According to HSE06, CuMnAs [#129] ((001) biaxial strain, ε$_∥$ = -3%, ε$_⊥$ = 0) (remark: not the ground state; doubtful: it relaxed to a cell whose proportions differ from the given one's by over 8%) has a density of states within about 0.2 eV of the Fermi level of 0.203 states/eV per atom, a spin polarisation near the Fermi level of -8.72 %, a largest spin moment on one atom of 4.472 μB, an energy relative to the unstrained cell of 18.77 meV/atom and a mean in-plane stress, positive in tension of -6.582 GPa. In experiments on CuMnAs (tetragonal Cu2Sb type, P4/nmm), the ordered moment is 3.6 μB (film, for Mn, 300 K, neutron diffraction). At the r²SCAN+D3(BJ) level, SnBr$_2$I$_2$ [#15] (under 3 GPa) shows a longest distance from Br to its first shell of neighbours of 2.467 Å and a change in volume of -18.77 %. At the r²SCAN+D3(BJ)-ATM level, BaScAgTeSe2 [Cmc21] shows a mean electron mass of 0.71 m_e. According to HSE06, Ti$_4$IrZn$_3$ [#123] has an elastic constant C33 of 185.7 GPa, an elastic constant C44 of 69.38 GPa, a Poisson's ratio (Hill average) of 0.342, a longitudinal speed of sound in a polycrystal of 5.285 km/s, a transverse speed of sound in a polycrystal of 2.591 km/s and an elastic Debye temperature of 350.4 K. According to AM05, ZrRhAl$_2$ [#63] has a volume of 16.6 Å³/atom. According to HSE06, Li2O [Pnma] has a lattice constant a of 5.046 Å, a lattice constant b of 3.085 Å, a lattice constant c of 5.814 Å, a density of 2.193 g/cm³, a mean distance to the nearest neighbour of 1.938 Å and a shortest distance from O to its first shell of neighbours of 1.938 Å. In the lab, Li2O (Fm-3m) shows a density of 2 g/cm³ (293 K). According to r2SCAN, NaAuS [#63] has an energy of formation of -0.77 eV/atom. According to TASK, InGaAl2N4 [P-42m] (+2% biaxial strain in the (001) plane) has a calculated smallest direct gap of 2.999 eV. At the vdW-DF-cx level, Ba$_3$Zr$_2$PbO$_9$ [#164] shows a mean electron mass of 0.66 m_e. According to PBEsol, Mg2SiO4 [I-42d] has a mean electronic relative permittivity of 2.853, a long-wavelength refractive index (mean over directions) of 1.689 and a birefringence (extraordinary less ordinary index) of -0.015. Experiment gives Mg2SiO4 (forsterite, Pnma) a size of the birefringence of 0.035 (at 589 nm, gamma minus alpha). Experiment gives Mg2SiO4 (olivine) a refractive index of 1.651 (at 589 nm, mean index). According to PET-MAD-S 1.6 (machine-learned potential), BaZnGeSi$_2$ [#119] has a lowest optical phonon at the zone centre (negative if imaginary) of 107.1 cm⁻¹. According to HSE06, Ti$_3$SnH [#221] has a volume of 14.3 Å³/atom.